First-principles data

Formula  Symmetry  Case  Theory  Calculated band gap [eV]  measured
thortveitite-type In2Ge2O7  C2/m  (110) surface, 5.3 Å film  HSE06@PBE  3.22  bulk In2Ge2O7 (C2/m): band gap = 4.43 eV
NaGe2N3 (110)  Cmc21, no. 36  film 15.1 angstroms in thickness  DFT (PBE)  1.94  -
3R-MoS2  R3m  -  DFT-LDA  0.72  -
tetragonal STO  I4/mcm, no. 140  -  GW (G₀W₀@PBE)  3.35  band gap = 3.22 eV (perovskite, single crystal, 8 K, photoluminescence)
MgAgN  Pnma, no. 62  -  DFT (PBEsol)  0.00  -
Si2GeC  I212121, no. 24  -  HSE06@PBE  1.32  -
β-platinum diiodide (001)  -  film 10.0 angstroms in thickness  HSE06@PBE  1.12  -
Al2TeSe  R3m, no. 160  ultrathin sheet, 3-layer  PBE+SOC  0.97  -
tantalum(IV) sulfide  R-3m, no. 166  ultrathin sheet, 5-layer  optB88-vdW  0.00  -
Y2Al2GeSi  Amm2  (010) surface, 4.0 Å film  DFT (PBE)  0.00  -
WMoSe4  C2/m, no. 12  -  rVV10  0.74  Mo0.5W0.5Se2 (monolayer, P63/mmc): optical gap = 1.57 eV (monolayer, 300 K, photoluminescence)
LiO4I  I41/a, no. 88  ultrathin sheet, 4-layer  PBE+D3(BJ)  1.77  -
WZ indium(III) phosphide (10-10)  -  film 14.4 angstroms in thickness  HSE06@PBE  1.60  InP (P63mc): band gap = 1.42 eV (nanostructure, 300 K, photoluminescence)
Ca3H2I4 (100)  I4/mmm, no. 139  film 17.9 angstroms in thickness  r2SCAN meta-GGA  3.13  -
TiIrO4 (010)  P21/c, no. 14  film 7.3 angstroms in thickness  DFT (PBE)  0.00  -
rammelsbergite (nickel diarsenide)  Pnnm, no. 58  -  DFT (PBE)  0.00  band gap = 0.05 eV (β, rammelsbergite, marcasite type, ceramic, approximate thermal gap from 400-500 K data, sintered sample, resistivity versus temperature)
chromium metal  -  slab cut parallel to the (111) plane, roughly 11 Å in thickness, outermost Cr sites occupied by Mn  WC  0.00  -
B20 ruthenium monosilicide (001)  -  film 4.7 angstroms in thickness  DFT-LDA  0.00  bulk RuSi (P213): band gap = 0.31 eV (activated resistivity)
LaY3Ta2Nb2O16  C2  -  r2SCAN meta-GGA  4.18  -
orthorhombic SZO (001)  Pnma, no. 62  film 11.5 angstroms in thickness  DFT (PBEsol)  3.76  -
In4GaAlN6 (010)  Cm, no. 8  film 15.3 angstroms in thickness  PBE0@PBE  2.29  -
zinc-blende SiGe (110)  -  H-terminated 5.9 Å slab  DFT (PBE)  1.55  Si0.5Ge0.5 (alloy, amorphous): optical gap = 1.45 eV (film, hydrogenated a-Si,Ge:H, about 50 at.% Ge, glow discharge, Tauc plot)
Ag3Zn (111)  Pm-3m, no. 221  film 4.6 angstroms in thickness  vdW-DF  0.00  -
germanium (111)  -  H-terminated 10.0 Å slab  HSEsol  0.96  -